{"compound": "Ni2ZrSb", "space_group": "P6_3/mmc", "system": "Ni-site Al, 1 in 16", "method": "LDA", "N(E) within ~0.4 eV of EF [states/eV per atom]": 0.501}
{"compound": "Ba2Pt8As", "space_group": "Cm", "system": "neutral As-on-Pt antisite (next to 1 As), 33-atom cell", "method": "r2SCAN", "largest host-atom relaxation distance [angstrom]": 0.187}
{"compound": "Ga5CoIr6", "space_group": "Immm", "method": "PBEsol", "volume [Å³/atom]": 14}
{"compound": "La4Pt", "space_group": "I4/m", "method": "r2SCAN", "a-axis lattice constant [angstrom]": 9.298, "unit-cell parameter c [angstrom]": 3.792}
{"compound": "Ca3N", "space_group": "P6_3/mcm", "method": "HSEsol", "N(E) within ~0.4 eV of EF [states/eV per atom]": 0.396}
{"compound": "Ru2SrSiP(100)", "space_group": "I4mm", "system": "4.1 Å film", "method": "PBEsol", "theoretical band gap [eV]": 0.0}
{"compound": "Al2Ag2SSe3", "space_group": "C2", "system": "S-site P, 1 in 4", "method": "SCAN0", "remark": "doubtful", "theoretical maximum gap around the Fermi energy [eV]": 2.027}
{"compound": "Y4Zn3Ga", "space_group": "R-3m", "system": "neutral Y vacancy (next to 3 Ga and 5 Zn), 32-atom cell", "method": "r2SCAN", "average outward relaxation of the first-neighbor shell around the defect [angstrom]": 0.030, "largest host-atom relaxation distance [angstrom]": 0.198}
{"compound": "Ga5HfMg2(100)", "space_group": "I4/mmm", "system": "8.0 Å film", "method": "HISS", "work function [eV]": 4.2}
{"compound": "RbI3", "space_group": "Pnma", "method": "mBEEF", "remark": "doubtful: it includes the strain energy of another functional's geometry", "ΔHf [eV/atom]": -1.1, "experimental value": "formation enthalpy -346.4 kJ/mol (298.15 K, National Bureau of Standards evaluation of solid-state cell and decomposition-pressure data)"}
{"compound": "Nb3MoCN2", "space_group": "Immm", "system": "(100) surface, 10.9 Å film", "method": "vdW-DF3-opt2", "work function [eV]": 3.8}
{"compound": "Au2Ni3CoMn2N", "space_group": "Fmm2", "method": "PBEsol", "volume [Å³/atom]": 12}
{"compound": "SrInN", "space_group": "P4/nmm", "system": "(100) surface, 9.6 Å film", "method": "r2SCAN", "work function [eV]": 3.0}
{"compound": "Al4NiPtRu2(11-20)", "space_group": "R-3m", "system": "10.5 Å film", "method": "r2SCAN", "avg. NN distance rNN [angstrom]": 2.502, "height difference between the highest and lowest nuclei in the film [angstrom]": 8.613, "shortest interatomic distance [angstrom]": 2.422}
{"compound": "FeRaLiF6(11-20)", "space_group": "P312", "system": "10.6 Å film", "method": "r2SCAN", "E_vac − E_CBM [eV]": 5.1}
{"compound": "CaRbF3", "space_group": "P4/mbm", "method": "HISS", "theoretical smallest valence-to-conduction band gap at the same k-point [eV]": 9.851, "experimental value": "CaRbF3 (Pm-3m): band gap 10.9 eV"}